Simulation summary

RbCe(SO4)2·H2O (#14) by r2SCAN+U -> 1s-projected electron count per H site in the occupied bands 0.4, centre of gravity of the occupied H 1s states with respect to the top of the valence band -8.97 eV, 3p-projected electron count per S site in the occupied bands 1.2, centre of gravity of the occupied S 3p states with respect to the top of the valence band -8.08 eV, 2p-projected electron count per O site in the occupied bands 4.9, centre of gravity of the occupied O 2p states with respect to the top of the valence band -4.92 eV
RhNb3(PO4)6 (#146) by r²SCAN -> convex hull distance ΔE_hull 0.0 meV atom⁻¹, cohesive energy 5.78 eV per atom, theoretical density 3.34 g/cm^3
Ba2CoWO6 (#225) by r2SCAN+U -> magnetic moment per atom 0.00 μB per atom [experiment: saturation moment per atom = 0.21 μB (in a saturating field, 1.6 K, pulsed-field magnetization)]
ScH2Cl (R-3m) by HSE06 -> computed direct band gap 0.92 eV, computed fundamental gap including spin–orbit effects 0.75 eV
Mg3AgAu2 (#123) by r²SCAN -> interband contribution to ε_2 at 3 eV 2.8, interband contribution to ε_2 at 5 eV 3.0
GdHICl (#186) by r2SCAN+rVV10 shifted to the HSE06 gap -> direct absorption onset at α = 1 μm⁻¹ 4.37 eV, computed absorption onset energy minus bandgap 0.07 eV, direct absorption onset at α = 10 μm⁻¹ 4.97 eV, direct optical absorption coefficient α at λ = 589 nm 0.00 per μm, theoretical maximum power conversion efficiency of a 0.5 μm thick solar cell from direct absorption 0.0 %
Rh2Zn3Ga2 (#12) by r²SCAN -> interband contribution to ε_2 at 0.5 eV 20, interband contribution to ε_2 at 0.75 eV 34, interband contribution to ε_2 at 1 eV 29, interband contribution to ε_2 at 1.25 eV 27, interband contribution to ε_2 at 1.5 eV 20, interband contribution to ε_2 at 2 eV 16
EuCrTeO6 (#163) by r²SCAN -> magnetization 0.91 T
FeGeF4 (#15) by HSE06 -> highest Fe on-site moment magnitude within atom-centered spheres 3.39 μ_B
SrCa2Ag2Ge2 (R-3m) by r²SCAN -> mean Bader effective charge Q_B of Sr 1.43 e, mean Bader effective charge Q_B of Ca 1.31 e, mean Bader effective charge Q_B of Ag -0.64 e, mean Bader effective charge Q_B of Ge -1.38 e
Ag4Te2Se (C2/m) by r²SCAN -> 4p-projected electron count per Se site in the occupied bands 4.9, occupied Se 4p band center relative to the Fermi level -3.08 eV
La3Al2MoO9 (#164) by r2SCAN+U -> mean Bader effective charge Q_B of La 2.14 e, mean Bader effective charge Q_B of Al 2.60 e, mean Bader effective charge Q_B of Mo 1.95 e, mean Bader effective charge Q_B of O -1.51 e
CaRhPtGe2 (I-4m2) by r²SCAN -> nearest-neighbour Pt–Ge distance 2.48 angstrom, nearest-neighbour Rh–Ge distance 2.48 angstrom, nearest-neighbour Ca–Ge distance 3.20 angstrom
RbCoCl3 (P63/mmc) by r2SCAN+U+rVV10 -> Weiss temperature θ_W -49 K
Pd9Cu2Te (#123) by r²SCAN -> magnetization 0.044 T, spin polarization of the density of states at the Fermi level -5 %
Pd8As2Se (C2/m) by r²SCAN -> ⟨ε_2^inter⟩ (800–2500 nm) 40